[r2SCAN] IrCuNi2Al4 in R-3m: E_form = -0.7 eV atom⁻¹
[HSE06+D3(BJ)] C4H6N4O3Te2 in P-1: E_form = -0.1 eV atom⁻¹
[r2SCAN+D3(BJ)] monoclinic NbSe2 in C2/m (remark: doubtful: the cell's symmetry or starting geometry may have kept it from a lower structure): E_form = -1.0 eV atom⁻¹
[LDA] MgTiO3 in P4mm (remark: doubtful: it includes the strain energy of another functional's geometry): E_form = -3.0 eV atom⁻¹ [experiment: MgTiO3 (R-3): formation enthalpy = -1570 kJ/mol, or -3.26 eV/atom (298 K, Kubaschewski's thermochemical tables)]
[BLYP] orthorhombic Y4PdGa3 in Imm2 (remark: doubtful: it includes the strain energy of another functional's geometry): E_form = -0.7 eV atom⁻¹
[vdW-DF-cx] orthorhombic Sc3RhCo2Ge3 in Amm2 (remark: doubtful: it includes the strain energy of another functional's geometry): E_form = -0.8 eV atom⁻¹
[PET-OMat-S (machine-learned potential)] tetragonal Mn3Fe3PtNi in P4mm: E_form = 0.0 eV atom⁻¹
[PBEsol] rhombohedral ScNiO3 in R-3c (remark: doubtful): E_form = -2.1 eV atom⁻¹